Simulation summary

Task: estimate the SevenNet-l3i5 (machine-learned potential) result for monoclinic BiSr2AsO2Te3 (Cm).
Answer: lowest ω_opt(Γ) (< 0 if imaginary) 40.51 1/cm

Task: estimate the HSE result for tetragonal PbBaTe2 (P4/mmm).
Answer: E_form -1.2 eV per atom

Task: estimate the r²SCAN result for tetragonal ZnSr2Ba2 (I4/mmm) (uniaxial [100] strain of +0.75%).
Answer: c-axis lattice parameter 27.70 Å, density 3.497 g/cm³, nearest-neighbor distance averaged over all atoms 3.792 Å, d_min(Zn–first shell) 3.528 Å, distance from zinc to the furthest atom in its first coordination sphere 3.528 Å and average lateral strain -0.208 %

Q: What does DD-RSH-CAM give for Cd4SnSiO8 (P3m1)?
A: The computed lowest direct band-gap energy E_dir is 3.499 eV.

Task: estimate the PBEsol+U result for rhombohedral MoV2TaO6 (R3) (ε_biax = +1.6% in the (0001) plane).
Answer: computed band gap 0.0 eV

Task: estimate the PET-OMAD-S (machine-learned potential) result for Ag6AsPTe8 (Pm).
Answer: bulk elastic modulus 41 GPa

Q: What does r²SCAN give for rhombohedral BiScPb2O6 (R-3)?
A: The E_form is -1.8 eV per atom.

Q: What does OFR2 give for rhombohedral Pt3Zr2Mg2 (R-3m) (remark: doubtful: it includes the strain energy of another functional's geometry)?
A: The E_form is -0.9 eV per atom.

Task: estimate the r²SCAN result for Bi2S3 (R-3m).
Answer: mean atomic volume 25 A^3/atom
Experimentally, Bi2S3 (Pnma) has a volume of 25.11 Å³/atom (diffraction).

Task: estimate the rev-vdW-DF2 result for NbMo3Se6Te2 (P3m1) (+0.8% biaxial strain in the (0001) plane).
Answer: strain energy 1.497 meV per atom and average in-plane stress (tensile positive) 1.453 GPa

Task: estimate the r²SCAN result for orthorhombic ordered LuSe0.25S0.75 (Cmmm) (keeping the Sc4SeS3 lattice).
Answer: nearest-neighbor distance averaged over all atoms 2.596 Å and average Lu-site bond length (6 nearest neighbors) 2.644 Å

Task: estimate the r2SCAN+D3(BJ) result for WS2 (R-3m).
Answer: mean atomic volume 18 A^3/atom
Measurements on WS2 (R3m) find a volume of 17.74 Å³/atom (diffraction).

Task: estimate the PET-MAD-S 1.6 (machine-learned potential) result for trigonal In4NP2As (P3m1) (remark: without LO-TO splitting).
Answer: highest-frequency Γ mode without LO–TO splitting 519 1/cm

Q: What does rMS-RPBEl give for orthorhombic InPd2Sr (Pmma) (+2% equibiaxial strain in (001), other strain components zero)?
A: The density of states within about 0.2 eV of the Fermi energy is 0.410 states/eV per atom.

Task: estimate the PET-OMat-S (machine-learned potential) result for tetragonal V7Ge (I4/mmm).
Answer: G_VRH 37.47 GPa, Young's modulus E in the Hill approximation 104.8 GPa, second-order elastic constant C11 228.0 GPa, second-order elastic constant C12 144.0 GPa, second-order elastic constant C13 144.7 GPa and second-order elastic constant C33 223.7 GPa

Q: What does HSE give for monoclinic AlIn5P6 (Pm)?
A: The average P-site bond length (4 nearest neighbors) is 2.523 Å.

Task: estimate the PET-MAD-S 1.6 (machine-learned potential) result for trigonal In2B2P3As (P3m1).
Answer: E_form 0.0 eV per atom

Q: What does HSE give for orthorhombic ordered AlP0.2As0.6Sb0.2 (Imm2)?
A: The computed lowest direct band-gap energy E_dir is 1.784 eV.

Task: estimate the GGA-PBEsol result for trigonal Bi2K2RbFr3 (P3m1).
Answer: density of states within about 0.2 eV of the Fermi energy 0.694 states/eV per atom

Task: estimate the r²SCAN result for orthorhombic FeTaB (Cmcm) (P = 8 GPa).
Answer: mean atomic volume 11 A^3/atom

Q: What does LDA (VWN) give for hexagonal titanium disulfide (P63/mmc)?
A: The density of states within about 0.2 eV of the Fermi energy is 0.438 states/eV per atom.

Q: What does HLE16 give for rhombohedral MoCdF6 (R-3)?
A: The computed band gap is 0.3 eV.

Q: What does mTASK give for monoclinic CdZnMg4O6 (C2) (uniaxial ε_[010] = +2%, ε⊥ = 0)?
A: The computed band gap is 3.7 eV.

Q: What does GGA-PBEsol give for Rb3MnCl5 (I4/mcm)?
A: The lowest ω_opt(Γ) (< 0 if imaginary) is 30.23 1/cm.